First-principles data

Pt3Zn3Ga2 (Pmm2) by PBEsol → volume 14.5 Å³ per atom
BN (P-6m2), +1% biaxial strain in the (0001) plane by r²SCAN+rVV10 → volume 8.9 Å³ per atom; vs measured: unstrained BN (F-43m): volume 5.91 Å³/atom (diffraction)
Mg4SSeTe2 (R3m) by PBE → volume 29.4 Å³ per atom
Ge3SiO8 (#5), uniaxial strain ε = +1% along [100] by PET-OMat-S (machine-learned potential) → volume 15.6 Å³ per atom
CoRh (#221) by PBE → volume 13.1 Å³ per atom
NbGaC2 (#186) by r²SCAN+rVV10 → volume 13.4 Å³ per atom
PdPtFeMn (#65), (001) in-plane biaxial strain of +2% by SevenNet-0 (machine-learned potential) (remark: doubtful: it relaxed to a cell whose proportions differ from the given one's by over 8%) → volume 13.2 Å³ per atom
zirconium(IV) silicate (#123) by PBEsol → volume 9.5 Å³ per atom; vs measured: ZrSiO4 (I41/amd): volume 10.90 Å³/atom (diffraction)
PbSnBa2O6 (#123) by PBEsol → volume 15.0 Å³ per atom
Mn4SrBa3F16 (#8) by PBE+U → volume 16.4 Å³ per atom
CrLiRb2F6 (#225) by PBE+U → volume 14.5 Å³ per atom
SnCSi6 (#111), (001) in-plane biaxial strain of -0.5% by SevenNet-l3i5 (machine-learned potential) → volume 19.0 Å³ per atom